Computed values

Zn2CaO3 [Imm2, orthorhombic]
functional: r2SCAN
E_form: -2.1 eV atom⁻¹

Al3Be2Rh6Ni2Co3 [P4/mmm, tetragonal]
functional: PBEsol
bulk modulus B_0: 225 GPa

SrScO [P2/m]
functional: PBEsol
volume per atom: 25 Å^3/atom

Mn4NiPt3 [I4/mmm]
functional: r2SCAN
bulk modulus B_0: 175 GPa

MnAs2 [Pnnm, orthorhombic]
functional: PBEsol
highest magnetic moment on any atom: 1.01 μ_B
μ_0M: 0.25 T
Fermi-level spin polarization magnitude: 100 %
energy gain of the FM state over the most stable alternative spin configuration: 23 meV per magnetic atom

TlGeSe3 [P-1, triclinic]
functional: r2SCAN
volume per atom: 30 Å^3/atom

Ba2Ga4Ge13 [Fd-3m], no spin
functional: r2SCAN
E_form: -0.2 eV atom⁻¹

Ni2WO6 [C2/c]
functional: r²SCAN+U
remark: the magnetic order is undecided
highest magnetic moment on any atom: 1.78 μ_B
μ_0M: 0.00 T
Fermi-level spin polarization magnitude: 0.00 %
energy gain of the FM state over the most stable alternative spin configuration: 0.0 meV per magnetic atom

RuBaI6 [P-1, triclinic]
functional: r2SCAN
computed bandgap energy: 0.3 eV

Ti9Fe21O40 [P1, triclinic]
functional: r²SCAN+U
E_form: -2.2 eV atom⁻¹

V2GaInO6 [Pna21, orthorhombic]
functional: r²SCAN+U
highest magnetic moment on any atom: 1.50 μ_B
energy gain of the FM state over the most stable alternative spin configuration: -15 meV per magnetic atom

Mn4HfP2 [P42/mnm, tetragonal]
functional: r2SCAN
bulk modulus B_0: 128 GPa

ZnGeF4 [R-3m, rhombohedral]
functional: r2SCAN
volume per atom: 13 Å^3/atom

CoSb2Te5 [P-3m1, trigonal]
functional: r²SCAN+rVV10
computed bandgap energy: 0.0 eV

Hf2TaMoMn5 [R-3m]
functional: r2SCAN
magnetic moment: 0.0 μB/atom

R-phase FeBiO3
functional: r²SCAN+U+rVV10
volume per atom: 12 Å^3/atom
measured: volume = 12.47 Å³/atom (295 K, diffraction)